Simulation summary

- Ni3N in P6322, O substituting for N, 1 in 6: r²SCAN lattice constant a 4.591 Å, lattice constant c 4.244 Å, mean distance from the doped site to its 6 nearest neighbours 1.934 Å, change in volume per atom 0.889 %
- In5Al3Sb8 in Amm2, P substituting for Sb (site 4 of 6), 1 in 16: r²SCAN lattice constant a 4.507 Å, lattice constant b 8.998 Å, lattice constant c 25.45 Å, mean distance from the doped site to its 4 nearest neighbours 2.535 Å, change in volume per atom -1.992 %
- SrGa₂B₂O₇ in R32, no. 155: r²SCAN lattice constant a 4.939 Å, lattice constant c 24.95 Å
- rhombohedral Mn₅Al₈, Ir on the Mn site (next to 3 Al and 9 Mn), substitution level 1/10: r²SCAN (remark: doubtful) lattice constant a 12.90 Å, lattice constant c 7.962 Å, change in volume per atom 2.776 %
- Hg3AsS4Br in P63mc, Ga substituting for Hg, 1 in 12: GGA-PBEsol lattice constant a 7.402 Å, lattice constant c 9.379 Å, mean distance from the doped site to its 3 nearest neighbours 2.319 Å, change in volume per atom 0.844 %
- fergusonite LuNbO4 in C2/c, Sb substituting for Nb, 1 in 4: GGA-PBEsol lattice constant a 6.938 Å, lattice constant b 10.78 Å, lattice constant c 5.027 Å, mean distance from the doped site to its 4 nearest neighbours 1.934 Å, change in volume per atom 0.332 %
- Ru₂O₅ in C2/c, no. 15, Cl on the O site (site 3 of 3), substitution level 1/20: r²SCAN lattice constant a 12.34 Å, lattice constant b 4.773 Å, lattice constant c 5.321 Å, mean distance from the doped site to its 3 nearest neighbours 2.279 Å, change in volume per atom 4.447 %
- KLi6TaO6 in R-3m: r²SCAN lattice constant a 8.191 Å, lattice constant c 7.188 Å; vs expt.: a = 8.226, c = 7.212 Å (experiment)
- EuRu2P2 in I4/mmm, Os substituting for Ru, 1 in 10: GGA-PBEsol lattice constant a 4.028 Å, lattice constant c 9.895 Å, mean distance from the doped site to its 4 nearest neighbours 2.329 Å, change in volume per atom 0.132 %
- anti-ThCr2Si2-type La₂BiO₂, Nb on the La site, with 10% niobium: r²SCAN lattice constant a 4.056 Å, lattice constant c 13.66 Å, mean distance from the doped site to its 4 nearest neighbours 1.982 Å, change in volume per atom -5.182 %
- KBO₂ (potassium metaborate) in R-3c, no. 167: HSE lattice constant a 12.77 Å, lattice constant c 7.451 Å; vs expt.: a = 12.79, c = 7.33 Å
- AgCd in Pm-3m: r²SCAN lattice constant a 3.350 Å, density 9.733 g/cm³, mean distance to the nearest neighbour 2.901 Å, shortest distance between two atoms 2.901 Å; vs expt.: a = 3.332 Å (β' (B2), stable below 210 °C)
- cubic zinc telluride, Rh on the Zn site, substitution level 1/16: r²SCAN lattice constant a 6.111 Å, mean distance from the doped site to its 4 nearest neighbours 2.642 Å, change in volume per atom -0.091 %
- RuIr₆Ga in P4/mmm, no. 123: r²SCAN lattice constant a 3.832 Å, lattice constant c 7.688 Å
- CoO2, Ru substituting for Co in a sheet, 1 in 12: r²SCAN lattice constant a 2.808 Å, height between the outermost atoms 1.905 Å, mean distance from the doped site to its 6 nearest neighbours 1.950 Å, change in area per atom 2.313 %
- CaLaAg₄Si₄ in P4/mmm, no. 123: r²SCAN lattice constant a 4.277 Å, lattice constant c 10.61 Å